DFT results

When L12 AgPd3 (-0.75% equibiaxial strain in (001)) is calculated with DFT (PBEsol) (remark: without LO-TO splitting), the maximum zone-center phonon frequency (no LO-TO splitting) is 223 1/cm.

When ZnLiRbO2 in P3m1, trigonal is calculated with PBEsol on HSE06 bands+SOC, the isotropic average of the electron mobility at T = 300 K is 99.95 cm²/(V s), the electron mobility (⊥ c, 300 K) is 107.9 cm²/(V s) and the electron mobility μe in the c direction at 300 K is 83.96 cm²/(V s).

When Rb2SO2F4 in I4/mmm, tetragonal is calculated with r2SCAN meta-GGA, the conduction-band effective mass is 0.80 m_0.

When TiLa2CaO6 in C2/m, monoclinic is calculated with DFT (PBEsol), the G_VRH is 51.05 GPa, the isotropic Young's modulus in the Voigt–Reuss–Hill (VRH) scheme is 136.7 GPa, the isotropic Poisson ratio (VRH) is 0.339, the longitudinal sound velocity vl (polycrystalline) is 6.037 km s⁻¹ and the speed of sound (shear waves, polycrystal) is 2.981 km s⁻¹.

When cubic AlLaO3 is calculated with PBE0, the computed Eg (direct) is 5.763 eV. Experiment gives AlLaO3 (R-3c) a band gap of 5.6 eV (single crystal, optical measurement).

When CuGePSe in R3m is calculated with r2SCAN meta-GGA, the lowest Γ-point phonon frequency excluding acoustic modes (imaginary reported as negative) is 64.29 1/cm.

When MoTiWS6 in P3m1, trigonal is calculated with GFN1-xTB (tight binding) (remark: doubtful: it relaxed to a cell whose proportions differ from the given one's by over 8%; without LO-TO splitting), the maximum zone-center phonon frequency (no LO-TO splitting) is 437 1/cm.

When NbYO4 in C2/m, monoclinic is calculated with DFT (PBEsol), the conduction-band effective mass is 1.21 m_0.

When ZrHfO4 in I4_1/a, tetragonal is calculated with DFT (PBEsol), the maximum phonon frequency at Γ (simulation cell) is 699.5 1/cm and the mixing enthalpy with respect to P42/nmc HfO2 and P42/nmc ZrO2 is 0.761 meV atom⁻¹.

We ran r2SCAN meta-GGA on ScBaLiAs2 in I-4m2, tetragonal and found that its formation enthalpy is -1.33 eV/atom.

We ran DFT (PBEsol) on Al4In3As7 in R3m, rhombohedral and found that its conduction-band effective mass is 0.05 m_0.

When Al2In3P5 in I-4m2, tetragonal is calculated with PBEsol+D3(BJ), the mean atomic volume is 22.7 Å3/atom.

When SnGe5C2 in R3m (-0.75% biaxial strain in the (0001) plane) is calculated with GFN1-xTB (tight binding), the mean atomic volume is 19.2 Å3/atom.

We ran DFT (PBEsol) on CuHfSc2 in P4/mmm, tetragonal (uniaxial strain ε = -0.5% along [001]) and found that its mean atomic volume is 19.3 Å3/atom.

When Cs2TlInBr4 in P2/m is calculated with DFT (PBEsol), the computed energy gap is 2.41 eV.

We ran DFT (PBEsol) on PdNb2 in I4/mcm, tetragonal (-0.8% equibiaxial strain in (001)) and found that its DOS within ~0.2 eV of EF is 1.115 states/eV per atom, its strain energy per atom is 2.457 meV atom⁻¹ and its average in-plane stress (tensile positive) is -3.057 GPa.